Simulation summary

At the DFT-PBEsol level, Ga1 In2 Zr3 in P4/mmm shows a V/N of 20.2 Å³ per atom. According to DFT-PBEsol, Rb4ICl7 in Amm2 has an average high-frequency dielectric constant of 3.364 and a zero-frequency electronic refractive index (directional average) of 1.834. According to DFT (LDA), a neutral Ca interstitial (Ca_{i}) in Ca1 Fe1 O6 Te1 in P312 (27-atom supercell, elemental reference states) (remark: doubtful: it includes the strain energy of another functional's geometry) has an E_f of -3.11 eV. At the r²SCAN+D3(BJ) level, the (100) face of Cd3 Se4 Sn1 in I-42m (15.6 Å thick layer) (remark: doubtful: it includes the strain energy of another functional's geometry) shows a surface energy of 0.71 J m-2. According to HSEsol, the (100) face of Ca1 N1 Ni1 P1 in P4/nmm (10.9 Å thick layer) (remark: doubtful: it includes the strain energy of another functional's geometry) has a surface energy of 1.38 J m-2. According to DFT-HSE06, the neutral Si vacancy (V_{Si}) (site 4 of 6) in C4 Nb1 Si3 in Pm (supercell of 32 atoms) (remark: doubtful: the average over energy may be far from the value at the Fermi level itself, and can even change the other way) has a mean density of states in a window of roughly ±0.4 eV centred on E_F of 0.088 states/eV per atom. According to MS0, ordered In0.6Al0.4P in C2 (remark: doubtful: it includes the strain energy of another functional's geometry) has a formation enthalpy of -0.47 eV atom⁻¹. According to DFT-r2SCAN, a S-for-Se substitution (S_{Se}) in Ba4 Br1 Sb1 Se2 in I4/mmm (1/8 substitution) has a ΔE_sub of 0.09 eV. At the DFT-r2SCAN level, a Se-for-As substitution (Se_{As}) in As1 In6 Sb5 in C2 (1/4 substitution) shows a unit-cell parameter a of 6.499 Å, a unit-cell edge length b of 19.49 Å, a lattice constant c of 6.502 Å, a mean distance between the dopant and its 4 nearest neighbours of 2.808 Å and a relative change in mean atomic volume of 0.693 %. At the DFT-HSE06 level, the (010) face of Cr4 Ni1 in Fmmm (7.7 Å thick layer) shows a mean density of states in a window of roughly ±0.2 eV centred on E_F of 0.674 states/eV per atom. At the r²SCAN+D3(BJ) level, the neutral In vacancy (V_{In}) (site 2 of 7) in ordered In0.875Ga0.125Se0.875S0.125 in Pm (supercell of 32 atoms) shows an average nearest-neighbor outward relaxation at the defect site of -0.336 Å and a maximum atomic displacement in the host lattice of 1.574 Å. At the DFT-HSE06 level, the (100) face of Ag1 O2 Pd1 in C2/m (11.5 Å thick layer) shows a surface energy of 0.93 J m-2. At the PET-OMat-S (machine-learned potential) level, a neutral Zr vacancy (next to 8 Fe and 6 Zr) in Zr3Fe2Rh in P4/mmm (24-atom cell, from the pure elements) shows an E_f of 3.33 eV. At the r²SCAN+rVV10 level, the neutral F interstitial (F_{i}) in N2 Ti1 Zn1 in I-42d (40-atom supercell, elemental reference states) shows an E_f of -0.05 eV. According to vdW-DF3-opt1, the (001) face of orthorhombic Cu3Ge (9.0 Å thick layer) (remark: doubtful: it includes the strain energy of another functional's geometry) has a surface energy of 1.16 J m-2. According to r²SCAN+rVV10, a Sn-for-Bi substitution (Sn_{Bi}) in Au3 Bi2 K1 Rb2 in R-3m (1/8 substitution) (remark: doubtful) has a ΔE_sub of 0.39 eV. According to DFT-HSE06, ilmenite-type CuVO3 in R-3 has a calculated largest spacing between adjacent energy levels near the Fermi level of 1.736 eV and a calculated highest occupied to lowest unoccupied eigenvalue gap of 1.736 eV. At the SevenNet-0 (machine-learned potential) level, the neutral Mn vacancy (V_{Mn}) in Al1 Cr3 Mn2 Se8 in R-3m (28-atom supercell, elemental reference states) shows an E_f of 0.46 eV. At the DFT-HSE06 level, R-Nb2O5 shows a V/N of 13.9 Å³ per atom. In experiments on it, the volume is 14.64 Å³/atom (diffraction). According to EAM (force field), Au5 Cu1 in P-62m has a V/N of 16.2 Å³ per atom. According to DFT-r2SCAN, ordered Ga2Si0.25Ge0.75O in C2 has a formation enthalpy of -0.62 eV atom⁻¹. At the GAM level, Se1 Si1 U1 in I4/mmm shows a mean density of states in a window of roughly ±0.4 eV centred on E_F of 1.548 states/eV per atom, a spin polarization around the Fermi energy of 77.30 % and a maximum spin magnetic moment on a single atom of 2.066 Bohr magnetons. At the AM05 level, Mg2FeCu7In2 in Pm (far pair) shows a mean density of states in a window of roughly ±0.4 eV centred on E_F of 0.595 states/eV per atom, a spin polarization around the Fermi energy of -29.03 %, a total spin magnetic moment of the cell of 5.032 Bohr magnetons and a maximum spin magnetic moment on a single atom of 2.509 Bohr magnetons. According to DFT-HSE06, a neutral Cu-on-Al antisite in IrCuAl2 in Fm-3m (32-atom cell, from the pure elements) (remark: doubtful: it includes the strain energy of another functional's geometry) has an E_f of 0.99 eV. At the DFT-PBEsol level, the (11-20) surface of LiBaP in P63/mmc (4.5 Å film) shows an electron affinity (EA) of 1.70 eV. At the DFT-r2SCAN level, the neutral Al vacancy (V_{Al}) (site 2 of 2) in ordered Ga0.25Al0.75P in Amm2 (supercell of 32 atoms) (remark: doubtful: the moment doesn't fit the electron count, so bands are partly filled on this k-mesh) shows a total spin magnetic moment of the cell of 1.666 Bohr magnetons and a maximum spin magnetic moment on a single atom of 0.301 Bohr magnetons. According to DFT-HSE06, Be substituting for Si in Co2AlSi2 in P-3m1 (25% Be) has a mean density of states in a window of roughly ±0.4 eV centred on E_F of 0.427 states/eV per atom. According to DFT-r2SCAN, the neutral B interstitial (B_{i}) in As1 Hg1 Pd5 in P4/mmm (28-atom supercell, elemental reference states) has an E_f of 0.62 eV. According to DFT-HSE06, S substituting for O (site 2 of 2) in BaNi2V2O8 in R-3 (1 in 32) has a calculated largest spacing between adjacent energy levels near the Fermi level of 3.445 eV, a calculated highest occupied to lowest unoccupied eigenvalue gap of 3.445 eV, a total spin magnetic moment of the cell of 0.000 Bohr magnetons and a maximum spin magnetic moment on a single atom of 1.734 Bohr magnetons. At the rMS-RPBEl level, C1 Nb6 P2 in C2/m shows a mean density of states in a window of roughly ±0.4 eV centred on E_F of 0.446 states/eV per atom. At the DFT-HSE06 level, the (110) face of Pd1 Pt4 Ru1 in P4/mmm (3.9 Å thick layer) (remark: doubtful) shows a mean density of states in a window of roughly ±0.2 eV centred on E_F of 0.641 states/eV per atom. According to OFR2, Ir4 Mg1 Sn3 Sr2 in P-4m2 has a mean density of states in a window of roughly ±0.4 eV centred on E_F of 0.416 states/eV per atom.